Computed values

## NiO (R-3m)
rSCAN results
largest spin moment on one atom: 1.557 μB
expt.: ordered moment 2 μB (rhombohedral, for Ni, neutron diffraction)

## B12Gd2Rh5Y6 (C2/m)
PBE+U results
largest spin moment on one atom: 6.910 μB

## AlGaMnO4 (Imma)
PBE+U results
largest spin moment on one atom: 4.590 μB

## Cl3CsNi (P6_3/mmc), uniaxial strain ε = -1.2% along [0001]
PBEsol+U results
largest spin moment on one atom: 1.696 μB
energy relative to the unstrained cell: 0.819 meV/atom
uniaxial stress, positive in tension: -0.705 GPa
expt.: unstrained Cl3CsNi (P63/mmc): ordered moment 1.05 μB (for Ni, extrapolated to 0 K)

## FeOCl (P2/c)
LDA+U results
largest spin moment on one atom: 4.007 μB

## Fe6TeSe5 (R32)
PBEsol results
largest spin moment on one atom: 2.929 μB

## AlBi2FeO6 (R3), -2% biaxial strain parallel to (0001)
PBEsol results
remark: not the ground state
largest spin moment on one atom: 3.923 μB
mean in-plane stress, positive in tension: -7.154 GPa

## cubic perovskite F3MnRb, (001) in-plane biaxial strain of -4.5%, no out-of-plane cell relaxation
BLYP+U results
largest spin moment on one atom: 4.603 μB

## Cu2O8V3Zn (C2/m)
r2SCAN results
largest spin moment on one atom: 1.220 μB

## CoBr2, sheet
LDA results
largest spin moment on one atom: 0.823 μB

## Na2CoSnO4 (C2/m)
PBEsol results
largest spin moment on one atom: 2.520 μB

## MnO3Zr (R3c), -1% biaxial strain parallel to (0001)
r2SCAN results
largest spin moment on one atom: 4.455 μB

## CoGeNa2O4 (Pmn2_1), opposite spins on successive (001) layers
WC results
largest spin moment on one atom: 2.314 μB
expt.: CoGeNa2O4 (phase not stated): ordered moment 3 μB (for Co, 1.2 K)

## CuGe2O6Pb3 (P4mm)
HSE06 results
remark: doubtful: a missing or small moment may come from starting with too little spin, or none
largest spin moment on one atom: 0.000 μB

## Na2Mn3Te3O16 (C2)
r2SCAN results
largest spin moment on one atom: 3.640 μB

## BaCuO5RuY (P4mm), +0.8% biaxial strain parallel to (001)
PBEsol results
remark: doubtful
largest spin moment on one atom: 0.359 μB

## AsBa2O6V (P4/mmm)
HSE06 results
largest spin moment on one atom: 0.647 μB

## GaMn3Na2O8 (C2/c)
PBE+U results
largest spin moment on one atom: 3.920 μB

## MgCo2O3 (Imm2)
PBEsol results
remark: not the ground state
largest spin moment on one atom: 2.513 μB

## CoCs2Se2 (Ibam), -1.6% biaxial strain parallel to (100)
PBEsol results
remark: not the ground state
largest spin moment on one atom: 2.147 μB
mean in-plane stress, positive in tension: -0.051 GPa

## AlGdO3 (R-3c)
PBEsol results
largest spin moment on one atom: 6.787 μB
expt.: AlGdO3 (Pnma): ordered moment 6.1 μB (for Gd, below 0.83 of the Néel temperature, neutron diffraction)

## AlGa2Gd5 (I4/mcm)
PBE+U results
largest spin moment on one atom: 7.120 μB

## CoMgO2 (Cm), -1% biaxial strain parallel to (100)
PBE results
largest spin moment on one atom: 2.360 μB
energy relative to the unstrained cell: 1.312 meV/atom
mean in-plane stress, positive in tension: -1.617 GPa

## FePb2TaO6 (Fm-3m), on the lattice of ScPb2TaO6
r2SCAN results
largest spin moment on one atom: 4.152 μB
expt.: unstrained FePb2TaO6 (alloy, R3m): ordered moment 3.08 μB (for Fe, 10 K, neutron powder diffraction)

## MnNaO4Zr (Imma)
r2SCAN results
largest spin moment on one atom: 3.750 μB

## AlFeO4V (Imma)
r2SCAN results
largest spin moment on one atom: 3.710 μB

## BrCrS, nanosheet, -2.4% in-plane uniaxial strain perpendicular to the shortest lattice vector
r2SCAN results
largest spin moment on one atom: 3.054 μB
energy relative to the unstrained cell: 6.239 meV/atom
uniaxial stress, positive in tension: -3.025 N/m

## Ca2LaMn3O7 (Pmmm)
PBE+U results
largest spin moment on one atom: 4.230 μB

## CuCdVO4 (Cmcm)
PBE+U results
largest spin moment on one atom: 0.000 μB

## spinel CdCr2S4 (Fd-3m), +2.25% biaxial strain parallel to (001)
PBE0 results
largest spin moment on one atom: 2.879 μB
expt.: unstrained CdCr2S4 (normal cubic spinel, Fd-3m): ordered moment 3 μB (single crystal, for Cr, 2 K, SQUID magnetometry)

## NiAs-type MnTe
r2SCAN results
largest spin moment on one atom: 4.249 μB
expt.: ordered moment 4.62 μB (single crystal, for Mn, 2 K, single-crystal neutron diffraction)

## MnS (Cmc2_1), same cell size and shape as MnSe
BLYP+U results
largest spin moment on one atom: 4.539 μB
expt.: unstrained MnS (α, Fm-3m): ordered moment 5 μB (for Mn, low temperature, neutron diffraction)